{"compound": "PdNbO4", "space_group": "P21/c, monoclinic", "method": "DFT (r2SCAN)", "magnetization M [μB per atom]": 0.00}
{"compound": "ordered ZnTe0.5S0.5", "space_group": "P-4m2, tetragonal", "method": "r2SCAN+rVV10", "magnetization M [μB per atom]": 0.00}
{"compound": "AlB2-type GdB2", "method": "DFT (r2SCAN)", "magnetization M [μB per atom]": 2.47}
{"compound": "Li2IrPtCdAl3", "space_group": "Pmm2", "method": "r2SCAN+rVV10", "magnetization M [μB per atom]": 0.00}
{"compound": "YCuNiS4", "space_group": "Pnma", "method": "r2SCAN+rVV10", "magnetization M [μB per atom]": 0.00}
{"compound": "N3S4Cl", "space_group": "Cmcm", "method": "r2SCAN+rVV10", "magnetization M [μB per atom]": 0.00}
{"compound": "Nb6Mn6BeSi3As2", "space_group": "P321, trigonal", "method": "DFT (r2SCAN)", "magnetization M [μB per atom]": 0.00}
{"compound": "Pd5Te7", "space_group": "C2/m, monoclinic", "method": "DFT (r2SCAN)", "magnetization M [μB per atom]": 0.00}
{"compound": "LaFeSnO5", "space_group": "Pc, monoclinic", "method": "r2SCAN+U+rVV10", "magnetization M [μB per atom]": 0.00}
{"compound": "Bi2Te", "space_group": "P-3m1", "method": "r2SCAN+rVV10", "magnetization M [μB per atom]": 0.00}
{"compound": "BaNi2Cl6", "space_group": "P21/m, monoclinic", "method": "r2SCAN+U", "magnetization M [μB per atom]": 0.00}
{"compound": "FeNi3", "space_group": "I4/mmm, tetragonal", "method": "DFT (r2SCAN)", "magnetization M [μB per atom]": 1.27, "measured": "FeNi3 (Pm-3m): saturation moment per atom 1.183 μB (magnetic induction)"}
{"compound": "KTcO(AsO4)", "space_group": "P-1", "method": "DFT (r2SCAN)", "magnetization M [μB per atom]": 0.00}
{"compound": "BiCu2O3", "space_group": "I4/mmm, tetragonal", "method": "r2SCAN+rVV10", "magnetization M [μB per atom]": 0.00}
{"compound": "ScAl2N3", "space_group": "Pmn21, orthorhombic", "method": "DFT (r2SCAN)", "magnetization M [μB per atom]": 0.00}
{"compound": "Sc2Rh5AlB2", "space_group": "P4/mmm, tetragonal", "method": "DFT (r2SCAN)", "magnetization M [μB per atom]": 0.00}
{"compound": "Ba2MoN2", "space_group": "P-1, triclinic", "method": "DFT (r2SCAN)", "magnetization M [μB per atom]": 0.00}
{"compound": "Zr3Se5", "space_group": "Cmc21, orthorhombic", "method": "r2SCAN+rVV10", "magnetization M [μB per atom]": 0.00}
{"compound": "Bi2O3", "space_group": "P42, tetragonal", "method": "DFT (r2SCAN)", "magnetization M [μB per atom]": 0.00}
{"compound": "FePtInO5", "space_group": "Cm, monoclinic", "method": "r2SCAN+U", "magnetization M [μB per atom]": 0.00}
{"compound": "Cu4MgO3", "space_group": "P2, monoclinic", "method": "DFT (r2SCAN)", "magnetization M [μB per atom]": 0.00}
{"compound": "MgNi4O8", "space_group": "R-3m, rhombohedral", "method": "r2SCAN+U", "magnetization M [μB per atom]": 0.00}
{"compound": "TiV4CrGa2", "space_group": "P42/mcm, tetragonal", "method": "DFT (r2SCAN)", "magnetization M [μB per atom]": 0.00}
{"compound": "Cd3TeO5", "space_group": "P21/c, monoclinic", "method": "r2SCAN+rVV10", "magnetization M [μB per atom]": 0.00}
{"compound": "HfNi2N", "space_group": "P4/nmm, tetragonal", "method": "DFT (r2SCAN)", "remark": "the magnetic order is undecided", "magnetization M [μB per atom]": 0.21}
{"compound": "K2CuO2", "space_group": "Immm", "method": "hybrid DFT (HSE06)", "magnetization M [μB per atom]": 0.00}
{"compound": "KSiB3", "space_group": "R-3m, rhombohedral", "method": "DFT (r2SCAN)", "magnetization M [μB per atom]": 0.00}
{"compound": "alpha-TeO2", "method": "r2SCAN+D4", "magnetization M [μB per atom]": 0.00}
{"compound": "TlFeCO4", "space_group": "P4/nmm, tetragonal", "method": "r2SCAN+U", "magnetization M [μB per atom]": 0.00}
{"compound": "ThCN", "space_group": "C2/m", "method": "DFT (r2SCAN)", "magnetization M [μB per atom]": 0.00}
{"compound": "Eu3Hf3Sb4", "space_group": "P-31m", "method": "DFT (r2SCAN)", "remark": "the magnetic order is undecided", "magnetization M [μB per atom]": 2.10}
{"compound": "ZrTi5C6", "space_group": "C2/m, monoclinic", "method": "DFT (r2SCAN)", "magnetization M [μB per atom]": 0.00}